Compound & Symmetry & Functional & Result & experiment \\
\hline
KCaCO3F & P-6m2 & SevenNet-0+D3(BJ) (machine-learned potential) & volume per atom 14.5 A^3/atom & volume = 14.34 Å³/atom (295 K, diffraction) \\
CaB6 & Pm-3m & DFT-PBE & heat of formation -0.41 eV/atom & formation enthalpy = -28.6 kcal/mol (298 K) \\